Calculated properties

formula & symmetry & case & theory & remark & net magnetic moment μ [μ_B/atom] & expt. \\
\hline
monoclinic CdVBr$_4$ & C2/m & collinear up-up-down state & rVV10 & - & 0.17 & - \\
trigonal AlCuF$_6$ & P$\bar{3}$ & -2.4% biaxial strain parallel to (0001), zero out-of-plane strain & r²SCAN & doubtful & 0.08 & - \\
tetragonal SnFe$_2$Cu$_6$S$_8$ & P$\bar{4}$m2 & +3% biaxial strain parallel to (001), zero out-of-plane strain & HSE06 & not the ground state & 0.47 & - \\
KNiRhCl6 & P-31m & - & vdW-DF-cx & - & 0.22 & - \\
hexagonal ReMoS$_4$ & P$\bar{6}$m2 & under an applied pressure of 1.5 GPa & LDA & - & 0.00 & - \\
orthorhombic CuSrO$_2$ & - & uniaxial [010] strain of +2% & HISS & - & 0.25 & - \\
cubic CoTi & Pm$\bar{3}$m & uniaxial [111] strain of -3.6% & WC & doubtful & 0.34 & - \\
trigonal MnHgMg$_2$Te$_4$ & P3m1 & - & WC & not the ground state & 0.62 & - \\
AgInVF6 & F-43m & - & HSE06 & - & 0.11 & - \\
orthorhombic NiCo$_{10}$Fe & Pmm2 & - & PBEsol & - & 1.58 & - \\
RhCo7 & P-6m2 & - & PBEsol & - & 1.51 & - \\
orthorhombic FeB & Pnma & ↑↓↑↓ spin order & MS1 & - & 0.00 & FeB (Pnma): saturation moment per atom 0.56 μB (extrapolated to 0 K) \\
hexagonal Pd$_5$Co & P$\bar{6}$2m & collinear up-up-down state & TM & - & 0.23 & - \\
D019 GaFe$_3$ & - & biaxially strained by +1.5% in the (0001) plane & GAM & - & 1.99 & - \\
trigonal ZnMnPbF$_6$ & P312 & at the lattice parameters of BaMnZnF$_6$ & r²SCAN & - & 0.56 & - \\
orthorhombic Al$_2$CuCo$_2$IrMn$_2$ & Fmm2 & - & vdW-DF2 & - & 1.00 & - \\
CrB-type MnB & - & biaxially strained by +0.8% in the (010) plane & HSE06 & - & 1.26 & unstrained MnB (Cmcm): saturation moment per atom 0.77 μB (10 K, vibrating-sample magnetometry) \\
hexagonal Fe$_3$LaGe$_2$ & P6$_3$/mmc & in the ferromagnetic phase & r²SCAN & - & 1.16 & - \\
orthorhombic Cu$_3$Co & Cmcm & UUDD spin arrangement & PBEsol & - & 0.00 & - \\
tetragonal CrOF$_2$ & P4/mmm & - & r2SCAN+SOC & not the ground state & 0.50 & - \\
rhombohedral OsNa$_2$Cl$_6$ & R$\bar{3}$ & biaxially strained by -1.5% in the (0001) plane & optPBE-vdW & - & 0.22 & - \\
trigonal TaMo$_2$VSe$_8$ & P3m1 & +1.5% uniaxial deformation along [11$\bar{2}$0], cell otherwise fixed & HSE06 & - & 0.13 & - \\
P3-VNaS$_2$ & - & uniaxial [11$\bar{2}$0] strain of -1% & PBEsol & not the ground state & 0.50 & - \\
Ba2CoHgO4 & P2/m & - & LDA+U & - & 0.38 & - \\